Computed values

As measured, unstrained LaRuSi (P4/nmm) has a volume of 20.92 Å³/atom (diffraction). Within SevenNet-0 (machine-learned potential), LaRuSi (P4/nmm) (-3% biaxial strain in the (001) plane) is found to have a volume of 21.3 Å³ per atom.
Within PBEsol, tetragonal K₃SbBi₂O₉ (No. 123) is found to have a volume of 14.2 Å³ per atom.
As measured, NaBr (Fm-3m) has a volume of 26.64 Å³/atom (diffraction). CsCl-type sodium bromide was studied in MACE-MPA-0 (machine-learned potential), where its volume equals 25.8 Å³ per atom.
rhombohedral TaHfC₂ (No. 166) was studied in PBEsol, where its volume equals 11.6 Å³ per atom.
Within PBEsol, monoclinic In₃AlSb₄ (No. 6) is found to have a volume of 33.0 Å³ per atom.
As measured, unstrained AuTe2I (Pmma) has a volume of 30.24 Å³/atom (diffraction). Within r2SCAN, orthorhombic AuTe₂I (No. 51) (+1% uniaxial strain parallel to [001]) is found to have a volume of 32.0 Å³ per atom.
Within PBEsol, orthorhombic Hf₂ZrTiO₈ (No. 21) (-0.8% uniaxial strain parallel to [001]) is found to have a volume of 13.2 Å³ per atom.
tetragonal Li₂PbTa₂O₇ (No. 139) was studied in PBE, where its volume equals 12.2 Å³ per atom.
cubic double perovskite MgSr₂TeO₆ was studied in PBE, where its volume equals 12.9 Å³ per atom.
Within PET-MAD-S 1.6 (machine-learned potential), monoclinic TaW₅ (No. 10) is found to have a volume of 16.2 Å³ per atom.
cubic NbNiSi (No. 216) (P = 6 GPa) was studied in revTPSS, where its volume equals 14.3 Å³ per atom.
Experimentally, NaV2O4 (C2/c) has a volume of 11.58 Å³/atom (293 K, diffraction). NaV2O4 (Fd-3m) was studied in PBEsol, where its volume equals 11.0 Å³ per atom.